* Ta2MoAl7Co (Cm): DFT-PBEsol calculated band gap 0.00 eV
* ScTi3P2 (I4mm): DFT-r2SCAN density 4.440 g/cm³, mean distance to the nearest neighbour 2.610 Å, lattice constant a 3.650 Å, lattice constant c 14.06 Å, mean distance from the Sc site to its 5 nearest neighbours 2.656 Å
* CsKNa2Cd4P4 (I4mm): PET-OMAD-S (machine-learned potential) shear modulus (Hill average) 12.79 GPa, Young's modulus (Hill average) 31.91 GPa, elastic constant C11 57.21 GPa, elastic constant C12 25.69 GPa, elastic constant C13 12.54 GPa, elastic constant C33 16.90 GPa
* La2SnN2Se2 (I4/mmm): WC calculated smallest direct gap 0.302 eV
* C13H10N4O5 (C2), (010) plane strained biaxially by +3%, remaining dimensions unchanged: r2SCAN+D3(BJ)-ATM (remark: doubtful) hole mass (harmonic mean over directions) 5.635 m_e
* Ca5Cd2 (C2/c): DFT (LDA) (remark: doubtful: it includes the strain energy of another functional's geometry) formation energy -0.19 eV/atom
* Nb6Mg3Ag (Amm2): DFT-r2SCAN volume 18.9 Å³/atom
* TiAu4 (C2/m): PET-MAD-S 1.6 (machine-learned potential) (remark: without LO-TO splitting) highest zone-center phonon frequency 206 cm-1
* manganese ditelluride (MnTe2) (Cmce), (001) plane strained biaxially by +0.8%: DFT-HSE06 net magnetic moment 1.05 μB/atom
* La2SnI2 (R-3m): r2SCAN+D3(BJ) formation energy -1.58 eV/atom
* 4H-stannic sulfide, +2% [11-20] uniaxial strain: MACE-MPA-0+D3(BJ) (machine-learned potential) energy relative to the unstrained cell 3.291 meV/atom, uniaxial stress, positive in tension 2.337 GPa
* lithium hexafluorohafnate (Li2HfF6) (P-31m), under an applied pressure of 6 GPa: HISS+SOC volume 10.2 Å³/atom; vs measured: Li2HfF6 (P-31m) at ambient pressure: volume = 11.06 Å³/atom (293 K, diffraction)
* hcp lutecium, -0.75% [11-20] uniaxial strain: DFT-r2SCAN density of states within about 0.2 eV of the Fermi level 1.648 states/eV per atom, mean Fermi velocity 3.033 10⁵ m/s, energy relative to the unstrained cell 0.442 meV/atom, uniaxial stress, positive in tension -0.629 GPa
* Ag2Zn3Al3 (R32): DFT-r2SCAN (remark: doubtful) density of states within about 0.2 eV of the Fermi level 0.173 states/eV per atom
* KHf2PbO6 (C2/c): DFT-r2SCAN volume 17.4 Å³/atom
* Lu2FeO4 (I4/mmm): DFT-PBEsol net magnetic moment 0.35 μB/atom
* delafossite CuGaO2 (R-3m), +2.25% shear strain between [1-100] and [0001]: GLLB-SC calculated smallest direct gap 2.951 eV; vs measured: unstrained CuGaO2 (Pna21): band gap = 1.47 eV (powder, diffuse reflectance absorption edge)
* Cd3Sn2Se2Te3 (C2/m): DFT (LDA) formation energy -0.31 eV/atom
* In2Al4N5Sb (P3m1): DFT-PBEsol volume 14.3 Å³/atom
* cubic KOsO3: DFT-HSE06 calculated band gap 0.00 eV
* Sr4Ni5Pd3Sn2Ge6 (Fmm2): MACE-MPA-0 (machine-learned potential) (remark: without LO-TO splitting) highest zone-center phonon frequency 202 cm-1
* RhIn3 (P42/mnm), under an applied pressure of 8 GPa: DFT-r2SCAN density of states within about 0.4 eV of the Fermi level 0.241 states/eV per atom
* Rb5AgO2Se (P4/mmm), at the lattice parameters of Rb5AgO2Te: evGW@r2SCAN calculated smallest direct gap 3.370 eV
* Cu3Mo13 (Amm2), shear strain of +1.5% between the [100] and [001] directions: DFT-r2SCAN density of states within about 0.4 eV of the Fermi level 0.769 states/eV per atom, energy relative to the unstrained cell 1.080 meV/atom, shear stress 1.539 GPa
* Ti6Y2N (P-3m1), at the lattice parameters of Ti6In2N: DFT (LDA) (remark: doubtful: the average over energy may be far from the value at the Fermi level itself, and can even change the other way) density of states within about 0.2 eV of the Fermi level 1.103 states/eV per atom
* MnFeGe (Pmmn), (001) plane strained biaxially by +2.4%, remaining dimensions unchanged: MACE-MPA-0 (machine-learned potential) energy relative to the unstrained cell 13.90 meV/atom, mean in-plane stress, positive in tension 6.541 GPa
* Sr2ZrTaO6 (Fm-3m), -1% [110] uniaxial strain: r2SCAN+SOC calculated band gap 0.00 eV
* ZrSnSe2Te2 (P-3m1): DFT (LDA) density of states within about 0.4 eV of the Fermi level 0.307 states/eV per atom
* dinickel orthosilicate (Ni2SiO4) (Fd-3m), -0.5% [111] uniaxial strain: PET-OMat-S (machine-learned potential) energy relative to the unstrained cell 0.202 meV/atom, uniaxial stress, positive in tension -1.345 GPa
* S (Pnnm): evGW0@r2SCAN calculated band gap 3.81 eV; vs measured: S (Fddd): band gap = 2.6 eV (300 K)
* Hf5Se4 (I4/m): DFT-r2SCAN (remark: doubtful) density of states within about 0.2 eV of the Fermi level 0.389 states/eV per atom
* Au4AgGa (Cmmm): DFT-r2SCAN density of states within about 0.2 eV of the Fermi level 0.265 states/eV per atom